Computed values

Sc2NS in P63/mmc by DFT-r2SCAN => modulus of rigidity 109 GPa, Young modulus 262 GPa
BiTa₃O₉ in Pc, No. 7 by DFT-HSE06 => magnetization M 0.00 μB/atom
BeTe in P63mc by r²SCAN's bands fitted to HSE06's (with spin-orbit coupling) => energy gap Eg of the band structure used, at the HSE06+SOC level 2.58 eV
Li₆LaSb₃ in R-3m, No. 166, temperature: 300 by derived from AMSET without the carriers' screening of phonons (r²SCAN's bands fitted to HSE06's, with spin-orbit coupling), and from the phonons' Boltzmann equation (r²SCAN) => maximum n-type thermoelectric figure of merit at 900 K (κL scaled from 300 K) 1.22
LiGa6Si in Imm2 by r²SCAN+rVV10 => magnetization M 0.00 μB/atom
CuCrS2 in R-3m by r²SCAN+rVV10 => bulk elastic modulus 87 GPa
LiGaSi2As4 in I-42m by DFT-HSE06 => formation energy from the elements -0.27 eV atom⁻¹
RbMo₂O₄ in P1, No. 1, temperature: 300 by DFT-r2SCAN => highest principal lattice thermal conductivity (LTC) at 300 K from an r2SCAN phonon BTE calculation 6.96 W m⁻¹ K⁻¹, κL (avg., isotopically pure, 300 K, r2SCAN-BTE) 5.33 W m⁻¹ K⁻¹, four-phonon scattering fraction for heat-carrying modes at 300 K from the Boltzmann transport equation with r2SCAN 6.4 %, phonon mean free path at 50% cumulative lattice thermal conductivity at 300 K (BTE, r2SCAN) 14.3 nm, aa component of the lattice thermal conductivity tensor at 300 K (BTE with r2SCAN force constants) 6.94 W m⁻¹ K⁻¹, lattice contribution to the thermal conductivity along b at 300 K (Boltzmann transport, r2SCAN meta-GGA) 6.51 W m⁻¹ K⁻¹
Li₂Cd₃GeTe₃Se₃ in P1, No. 1, bands: hse06, direction: fastest, kelvin: 300, field: 100, length: 50 by ensemble Monte Carlo (on r²SCAN's valleys corrected by HSE06) => Monte Carlo electron mobility along the field 190 cm² V⁻¹ s⁻¹
Ca2InGa2GeSi2O12F in P21/m by DFT-r2SCAN => formation energy from the elements -2.65 eV atom⁻¹
CdIn₂SnP₄ in I-4, No. 82, temperature: 300 by r²SCAN+rVV10 => highest principal lattice thermal conductivity (LTC) at 300 K from an r2SCAN phonon BTE calculation 25.53 W m⁻¹ K⁻¹, κL (avg., isotopically pure, 300 K, r2SCAN-BTE) 26.08 W m⁻¹ K⁻¹, four-phonon scattering fraction for heat-carrying modes at 300 K from the Boltzmann transport equation with r2SCAN 20.4 %, phonon mean free path at 50% cumulative lattice thermal conductivity at 300 K (BTE, r2SCAN) 401.8 nm, aa component of the lattice thermal conductivity tensor at 300 K (BTE with r2SCAN force constants) 25.53 W m⁻¹ K⁻¹, lattice contribution to the thermal conductivity along b at 300 K (Boltzmann transport, r2SCAN meta-GGA) 25.53 W m⁻¹ K⁻¹
CuBe₂BS₄ in Pmn2₁, No. 31, (010) surface by DFT-r2SCAN => IP 5.91 eV
CaAs₂O₆ in P-31m, No. 162 by DFT-r2SCAN => r2SCAN full-QHA average linear CTE at 300 K 6.2 ppm/°C, fraction of the positive contribution to thermal expansion canceled by modes with negative Grüneisen parameters at 300 K (r2SCAN) 2 %, phonon thermal conductivity divided by linear expansion coefficient at 300 K from r2SCAN 2.83 MW/m
NaBa₂Ge₂ in P4/mbm, No. 127 by DFT-r2SCAN (remark: the magnetic order is undecided) => maximum local moment m_max 0.06 μB, magnetisation μ0M 0.02 T, unsigned degree of spin polarisation at EF 11 %
ZnSiO₃ in Pnma, No. 62 by PBE0 => magnetization M 0.00 μB/atom
Ba₇Ru₈O₂₄ in Pm-3m, No. 221 by DFT-r2SCAN (remark: the magnetic order is undecided) => maximum local moment m_max 1.25 μB, magnetisation μ0M 0.43 T, unsigned degree of spin polarisation at EF 26 %, magnetic energy difference ΔE = E_other − EFM (lowest-energy other order) -1 meV per magnetic atom
LaMnSbO in P4/nmm, No. 129, temperature: 300 by Boltzmann equation in r²SCAN => r2SCAN average phonon linewidth-to-frequency ratio at 300 K 1.5 %, ratio of coherence conductivity κc to total lattice thermal conductivity κL at 300 K (BTE with the r2SCAN functional) 1.30 %
Mg3ZnO4 in Cm by derived from the Bethe-Salpeter equation (on r²SCAN's bands, from G0W0's gap), with any spin-orbit correction => lowest bright exciton energy (incl. any SOC shift) 4.92 eV
Ge3SiS8 in P-4m2 by ensemble Monte Carlo (on r²SCAN's valleys corrected by HSE06) => percentage fall in electron velocity from its maximum on doubling the field 13 %, electron peak velocity v_peak 1.26 10⁷ cm/s, electric field to reach 90% of the maximum electron drift velocity 70 kV/cm, Monte Carlo electron mobility along the field 270 cm² V⁻¹ s⁻¹, ensemble-averaged electron energy at a field strength of 100 kV/cm 0.140 eV, electron ⟨v⟩ over the first 50 nm travelled at F = 100 kV/cm 1.28 10⁷ cm/s
NaGe₃P₃ in Pmc2₁, No. 26 by DFT-HSE06 => calculated VBM–CBM gap 2.01 eV [experiment: optical gap = 2.06 eV (at an unstated temperature, by diffuse reflectance)]
Zr₃B₂N₂ in P-6m2, No. 187, spin-orbit: if heavy by DFT-r2SCAN => electrical resistivity of a square nanowire 8 nm wide at 300 K (r2SCAN, with any SOC correction) 34.3 uOhm cm
Sc₂PS in R-3m, No. 166 by DFT-PBEsol => bulk elastic modulus 105 GPa
NiP3 in Im-3, spin-orbit: if heavy by phonons alone in r²SCAN, at 300 K => phonon-limited electrical resistivity at 300 K (r2SCAN, including any spin-orbit correction) 65.44 uOhm cm, conduction-electron mean free path at 300 K calculated with r2SCAN plus any correction for spin-orbit interaction 3.8 nm
hexagonal HfRuP, spin-orbit: if heavy by Eliashberg theory (on r²SCAN's linear response, with PBEsol's spin-orbit correction) => coherence length ξ of the defect-free superconductor from r2SCAN, with any correction for spin-orbit interaction 7 nm, r2SCAN pairing gap variation over the Fermi surface, with spin-orbit correction if any 29 %, product λ⟨ω²⟩ of EPC constant and mean square phonon frequency in r2SCAN, with any SOC correction 484 meV²